Simulation summary

Calculations on WTiSSe₃ (space group P3m1, no. 156) (+2% biaxial strain in the (0001) plane) with r2SCAN+rVV10 yield a DOS near EF (about ±0.2 eV) of 0.169 states/eV per atom.
Calculations on Li2TaVO6 (space group R3) (on the lattice of Li2TaNbO6) with DFT (PBEsol) yield a computed Eg (direct) of 2.497 eV.
With PET-OMat-S (machine-learned potential), we obtain for RuFeTe2Se2 (space group P2/m) (+1% biaxial strain in the (100) plane) an average volume per atom of 20 A^3/atom.
Calculations on Sn₃Ge₆Si (space group R3m, no. 160) with GFN1-xTB (tight binding) (remark: without LO-TO splitting) yield a highest phonon wavenumber at q = 0 (without LO–TO splitting) of 363 cm⁻¹.
With PET-OMat-S (machine-learned potential), we obtain for RuCo₃ (space group R3̄m, no. 166) an average volume per atom of 12 A^3/atom.
Calculations on GeYSbS₄ (space group I4̄m2, no. 119) with DFT-LDA yield an average volume per atom of 22 A^3/atom.
With DFT (PBEsol), we obtain for CuInTe₂ (copper indium ditelluride) (space group R3̄m, no. 166) an average volume per atom of 24 A^3/atom. Experiment gives CuInTe2 (I-42d) a volume of 29.33 Å³/atom (diffraction).
Calculations on GeSiO₄ (space group P2₁, no. 4) (-1.2% biaxial strain in the (100) plane) with PBE+D3 yield an average volume per atom of 14 A^3/atom.
Calculations on Ge₃SiC₂ (space group P3m1, no. 156) (at 3 GPa) with r2SCAN meta-GGA yield an average volume per atom of 15 A^3/atom.
Calculations on T′-Eu₂CuO₄ with DFT (PBE) yield a total magnetic moment per atom of 1.7 μ_B/atom.
Calculations on MgSiTa₂O₈ (space group P2, no. 3) with MACE-MPA-0 (machine-learned potential) (remark: without LO-TO splitting) yield a highest phonon wavenumber at q = 0 (without LO–TO splitting) of 841 cm⁻¹.
With DFT (PBE), we obtain for Ta₂NbCN₂ (space group Pm, no. 6) an a of 5.223 Å, a lattice constant b of 2.935 Å, a c-axis lattice parameter of 5.300 Å, a crystallographic density Dx of 11.61 g/cm³, an avg. NN distance rNN of 2.098 Å and a β (conventional cell) of 119.4 °.